First-principles data

When auricupride (AuCu<sub>3</sub>) is calculated with AM05, the V/N is 12.8 Å³/atom. When it is measured, the volume is 13.08 Å³/atom (diffraction).